Simulation summary

compound & symmetry & case & method & remark & result & experiment \\
\hline
Pd$_{3}$Si$_{4}$ & No. 12 & - & GGA-PBEsol & - & volume 15.5 Å³ per atom & - \\
Ge$_{2}$SSe & - & nanosheet & GGA-PBEsol & - & calculated smallest direct gap 1.049 eV & - \\
gamma-Li$_{3}$PO$_{4}$ & - & - & r²SCAN & doubtful & hole mass (harmonic mean over directions) 4.016 m_e & - \\
87R-SiC & - & uniaxial [1$\bar{1}$00] strain of -1.5% & Tersoff (force field) & - & energy relative to the unstrained cell 3.305 meV/atom; uniaxial stress, positive in tension -6.811 GPa & - \\
Sc$_{2}$AuAl & No. 123 & fixed Sc$_{2}$AuIn cell & r²SCAN & - & mean distance to the nearest neighbour 2.989 Å; mean distance from the Al site to its 14 nearest neighbours 3.235 Å & - \\
La$_{4}$Au$_{3}$Zn & No. 25 & - & SevenNet-0 (machine-learned potential) & - & energy of formation -0.70 eV per atom & - \\
AgCuGa$_{2}$Te$_{3}$Se & No. 1 & P1 atomic arrangement with 67% mixed pairs & r²SCAN & - & lattice constant a 6.066 Å; lattice constant b 6.100 Å; lattice constant c 7.299 Å; density 5.835 g/cm³; mean distance to the nearest neighbour 2.527 Å & - \\
Tl$_{2}$NbO$_{3}$F & No. 107 & uniaxial [100] strain of -0.5% & SCAN+rVV10 & - & hole mass (harmonic mean over directions) 1.676 m_e & - \\
Ag$_{2}$InGaO$_{4}$ & No. 162 & - & r²SCAN & - & mean electron mass 0.32 electron masses & - \\
MnCo$_{3}$ & No. 194 & -1% equibiaxial strain in (0001) & r²SCAN & - & net moment 2.20 μB per atom & unstrained Co0.75Mn0.25 (alloy, Fm-3m): saturation moment per atom = 0.5 μB (magnetisation) \\
trigonal SrPbZn₂O₂S₂ & P3m1 & - & rev-vdW-DF2 & - & mean electron mass 0.28 electron masses & - \\
Mn$_{16}$SnGe & No. 12 & - & HSE & - & volume 11.0 Å³ per atom & - \\
Ca2Hg6S5Se3 & P3m1 & - & GGA-PBEsol & - & volume 27.9 Å³ per atom & - \\
Pt4Cd2InGa & P4/mmm & - & BEEF-vdW & - & energy of formation -0.40 eV per atom & - \\
SiCl$_{2}$F$_{3}$I & No. 64 & P = 2 GPa & HSE06+D3(BJ) & - & calculated smallest direct gap 3.686 eV; hole mass (harmonic mean over directions) 1.076 m_e & - \\
Ni$_{2}$RuTaO$_{6}$ & No. 146 & - & OFR2 & - & density of states within about 0.2 eV of the Fermi level 0.546 states/eV per atom; spin polarisation near the Fermi level -98.73 %; largest spin moment on one atom 1.496 μB & - \\